When S6Sr3Tm2 in R-3c is calculated with hybrid DFT (HSE06), the V/N is 24.8 Å^3/atom.
Measurements on IrLi (P-6m2) find a volume of 13.36 Å³/atom (diffraction). We ran DFT (r2SCAN) on IrLi in P-6m2 and found that its V/N is 13.2 Å^3/atom.